First-principles data

NOSe2 (P-1, no. 2) (at p = 1 GPa) was studied in HSE06+D3(BJ), where its lowest zone-center optical phonon frequency (negative if imaginary) equals 41.35 1/cm.
Within DFT-HSE06, La3LuO6 (P3m1, no. 156) (uniaxial [0001] strain of +3.6%) is found to have a calculated smallest direct gap of 5.498 eV.
Au4GeMg2Zr (P4/mmm, no. 123) (in the Mg2ZrRh4Ge lattice) was studied in DFT-HSE06, where its DOS within ~0.2 eV of EF equals 0.327 states/eV per atom.
Cd4MgSe2Te3 (R3m, no. 160) was studied in PET-OMat-S (machine-learned potential), where its lowest zone-center optical phonon frequency (negative if imaginary) equals 21.71 1/cm.
Br6HfRb2 (Fm-3m, no. 225) was studied in DFT-PBEsol, where its E_form equals -1.79 eV/atom.
Within r²SCAN+rVV10, Mg3HgTe4 (Pm) is found to have a volume per atom of 33.7 Å3/atom.
Within r²SCAN+D3(BJ), Sr3SiO5 (tristrontium silicate) (I4/mcm, no. 140) is found to have a volume per atom of 14.0 Å3/atom. In the lab, Sr3SiO5 (P4/ncc) shows a volume of 14.44 Å³/atom (diffraction).
Within DFT-HSE06, RhSn2 (Fm-3m, no. 225) (under biaxial strain of +2% in the (001) plane, other dimensions fixed) is found to have a calculated bandgap of 0.00 eV. Measurements on unstrained RhSn2 (C16, I4/mcm) find a band gap of 0 eV (a metal, no gap).
Ca2NaOSb (P4/mmm, no. 123) was studied in DFT-HSE06, where its calculated bandgap equals 1.36 eV.
Within DFT-PBEsol, NiAs-type scandium monotelluride (uniaxial [1-100] strain of +2%) (remark: without LO-TO splitting) is found to have a maximum zone-center phonon frequency (no LO-TO splitting) of 226 1/cm.
CaLaLiS3 (C2/m, no. 12) was studied in GAM, where its calculated smallest direct gap equals 2.128 eV.
Within DFT-PBEsol, AsCa4OSb (I4mm, no. 107) (remark: doubtful) is found to have a one-third of the trace of the high-frequency dielectric tensor of 9.278 and a mean long-wavelength refractive index of 3.046.
Within SOGGA11, Cd3HgSTe3 (P3m1) (-1.5% uniaxial strain along [11-20]) is found to have an energy relative to the unstrained structure of 1.112 meV per atom and an applied uniaxial stress (σ > 0 for tension) of -0.542 GPa.
SrAg4Sb2 (R-3m) (+2% uniaxial strain along [11-20]) was studied in DFT-r2SCAN, where its lowest zone-center optical phonon frequency (negative if imaginary) equals 38.25 1/cm.
Within vdW-DF3-opt1, Sr2CdCu (R3m) is found to have an E_form of -0.15 eV/atom.
As5B2In3 (R3m, no. 160) was studied in DFT-PBEsol, where its volume per atom equals 22.0 Å3/atom.
Al5P3As2 (I-4m2) was studied in DFT-PBEsol, where its static relative permittivity equals 10.9.
Within DFT-HSE06, GeI6ScTl (P312, no. 149) is found to have a calculated bandgap of 2.98 eV.
La2Ru2GeSi (P4mm) (at 8 GPa) was studied in PBEsol+DMFT, where its highest long-lived on-site d-electron moment in the paramagnetic (PM) phase equals 0.073 μ_B, its maximum short-time (τ = 0) d-shell moment equals 1.457 μ_B and its quasiparticle mass enhancement 1/Z equals 1.049.
Within DFT-PBEsol, NaCdSb (P4/nmm) is found to have an arithmetic mean of the Voigt and Reuss shear moduli of 12.55 GPa, a Young's modulus E in the Hill approximation of 33.12 GPa, a second-order elastic constant C11 of 68.42 GPa, a second-order elastic constant C12 of 9.90 GPa and a second-order elastic constant C13 of 17.62 GPa.
AsBiPSbY4 (P2/m, no. 10) was studied in DFT-PBEsol, where its DOS within ~0.2 eV of EF equals 0.180 states/eV per atom, its arithmetic mean of the Voigt and Reuss shear moduli equals 43.13 GPa, its Young's modulus E in the Hill approximation equals 108.4 GPa, its Poisson's ratio (Voigt–Reuss–Hill average) equals 0.256, its longitudinal wave velocity of the polycrystalline aggregate equals 4.555 km/s and its vt (polycrystal) equals 2.608 km/s.
KO4TaTl2 (Cm, no. 8) (biaxial ε∥ = -1%, (001) plane) was studied in AK13, where its one-third of the trace of the high-frequency dielectric tensor equals 3.505 and its mean long-wavelength refractive index equals 1.872.
Within DFT-HSE06, Ag2GeSiS4 (Fmm2) is found to have a calculated bandgap of 2.10 eV.
Within DFT-r2SCAN, Cl3FrMn (P6_3/mmc, no. 194) (remark: not the ground state) is found to have a me* of 1.68 m_0.